Simulation summary

| Formula | Space group | Case | Method | Calculated bandgap [eV] | expt. |
|---|---|---|---|---|---|
| BiSbSeTe2 | P2_1/m, no. 11 | +2.4% (010) biaxial strain | r²SCAN+D4 | 0.26 | - |
| TiOCl | - | sheet, on the lattice of VOCl | PBEsol | 0.00 | - |
| cubic perovskite SnCaO3 | - | - | GW (G0W0 from PBE) | 3.57 | SnCaO3 (orthorhombic perovskite): band gap = 4.4 eV |
| ordered GaP0.25As0.75 | Pc, no. 7 | - | PBE0@PBE | 2.32 | GaP0.25As0.75 (alloy, F-43m): band gap = 1.72 eV (film, photoluminescence) |
| CdSnO2 | P4mm, no. 99 | in the SnZnO2 lattice | HSE06@PBE | 0.98 | - |
| TiSi | Cmmm | +2.25% biaxial strain in the (001) plane, other dimensions held | PBEsol | 0.00 | unstrained TiSi (Pnma): band gap = 0 eV (metallic, no gap) |
| cubic CsO4Cl | F-43m, no. 216 | - | PBEsol+D3(BJ) | 5.38 | - |
| CdTe | - | -1% (001) biaxial strain | PW91 | 0.58 | unstrained CdTe (zinc blende, F-43m): band gap = 1.5 eV |
| GaAs | - | -1.5% (001) biaxial strain | PBE | 0.56 | unstrained GaAs (zincblende, F-43m): band gap = 1.43 eV |
| W3MoO12 | I4mm | +1.5% biaxial strain in the (100) plane | HSE06@PBE | 1.96 | - |
| ZrSiTe | P4/nmm, no. 129 | - | LDA | 0.00 | - |
| Bi2Sb2SeTe5 | - | 2D form | rSCAN | 1.03 | - |